DFT results

Crystal & Space group & System & Functional & Remark & Highest zone-center phonon frequency [cm⁻¹] & observed \\
\hline
Al3P2As & P3m1 & - & GFN1-xTB (tight binding) & without LO-TO splitting & 414 & - \\
Li$_{2}$CdSiSe$_{3}$Te & Cm & - & DFT (PBEsol) & without LO-TO splitting & 426 & - \\
iridarsenite (iridium diarsenide) & P2$_{1}$/c & - & PET-OMAD-S (machine-learned potential) & without LO-TO splitting & 312 & - \\
Na$_{2}$TlBiI$_{4}$Br$_{2}$ & P1 & - & r2SCAN meta-GGA & without LO-TO splitting & 153 & - \\
ordered Mg$_{0.5}$Hg$_{0.5}$Se$_{0.75}$Te$_{0.25}$ & R3m & using the Cd$_{2}$Hg$_{2}$Se$_{3}$Te cell parameters & PET-OMAD-S (machine-learned potential) & without LO-TO splitting & 288 & - \\
SrCu$_{2}$Al$_{3}$ & P6/mmm & - & r2SCAN meta-GGA & without LO-TO splitting & 371 & - \\
RuPdNi$_{2}$Si$_{2}$ & P4mm & - & MACE-MPA-0 (machine-learned potential) & without LO-TO splitting & 354 & - \\
pyrite-type silicon dioxide & - & under 1.5 GPa & vdW-DF3-opt1 & without LO-TO splitting & 808 & SiO2 (rutile (stishovite), P42/mnm) at ambient pressure: highest zone-centre phonon 967 cm⁻¹ (Raman scattering) \\
AgAlS2 & P-4m2 & - & DFT (PBEsol) & without LO-TO splitting & 456 & - \\
Sr$_{2}$TaO$_{4}$ & I4/mmm & under 2 GPa & HSE12 & without LO-TO splitting & 655 & - \\
CoBiS & Pmn21 & +0.75% biaxial strain in the (010) plane & r2SCAN meta-GGA & without LO-TO splitting & 316 & - \\
Ag$_{2}$NaTa$_{3}$O$_{9}$ & P$\bar{3}$m1 & - & MACE-MPA-0+D3(BJ) (machine-learned potential) & without LO-TO splitting & 932 & - \\
LaIrAl$_{3}$ & I4mm & - & r2SCAN meta-GGA & without LO-TO splitting & 335 & - \\
Y2O2Te & I4/mmm & - & DFT (PBEsol) & without LO-TO splitting & 518 & - \\
Co$_{2}$PtNi & I4/mmm & - & EAM (force field) & without LO-TO splitting & 280 & - \\
Sc2GaN3 & Cmcm & - & r2SCAN meta-GGA & without LO-TO splitting & 636 & - \\
indium sulphide & C2/m & +3% (001) biaxial strain, out-of-plane dimension fixed & r2SCAN meta-GGA & without LO-TO splitting & 301 & unstrained In2S3 (tetragonal defect spinel, I41/amd): highest zone-centre phonon 367 cm⁻¹ (Raman scattering) \\
LiAgPbF$_{6}$ & P312 & - & SevenNet-0 (machine-learned potential) & without LO-TO splitting & 394 & - \\
ordered Ga$_{0.75}$Al$_{0.25}$P$_{0.5}$Sb$_{0.5}$ & Cmm2 & - & HSE06 hybrid DFT & without LO-TO splitting & 392 & - \\
ScMnCuPt & F$\bar{4}$3m & - & HISS & without LO-TO splitting & 248 & - \\
AlPTe$_{3}$Se & P1 & - & DFT (PBEsol) & without LO-TO splitting & 375 & - \\
Ba$_{2}$ScBiO$_{6}$ & R$\bar{3}$ & +2% (0001) biaxial strain, out-of-plane dimension fixed & SevenNet-0 (machine-learned potential) & without LO-TO splitting & 596 & - \\
AuRhF$_{4}$ & Cmmm & using the AgRhF$_{4}$ cell parameters & HSE06+D3(BJ) & without LO-TO splitting & 563 & - \\
VPd2 & Immm & -2.4% uniaxial strain along [001] & rev-vdW-DF2 & without LO-TO splitting & 233 & - \\
MgPtH$_{4}$ & Immm & - & DFT (PBEsol) & without LO-TO splitting & 2089 & - \\
TiTa$_{4}$ & R$\bar{3}$m & -3.6% (0001) biaxial strain & EAM (force field) & without LO-TO splitting & 257 & - \\
CsCl-type PdCu & - & under 12 GPa & MEAM (force field) & without LO-TO splitting & 204 & - \\
ordered Hg$_{0.5}$Cd$_{0.5}$C$_{2}$N$_{2}$S$_{2}$ & I$\bar{4}$ & using the HgZnC$_{4}$N$_{4}$S$_{4}$ cell parameters & DFT (PBEsol) & without LO-TO splitting & 2168 & unstrained Hg0.5Cd0.5C2N2S2 (I-4): highest zone-centre phonon 2120 cm⁻¹ (FTIR absorption) \\
NiRuAl$_{2}$ & I$\bar{4}$m2 & - & HSEsol & without LO-TO splitting & 391 & - \\
NaCeOsH6 & F-43m & at 8 GPa & DFT-LDA & without LO-TO splitting & 1907 & - \\
InGeS & R-3m & - & r²SCAN+rVV10 & without LO-TO splitting & 293 & - \\
Cd2HgZn3S6 & P3m1 & +2% biaxial strain in the (10-10) plane & r2SCAN meta-GGA & without LO-TO splitting & 328 & - \\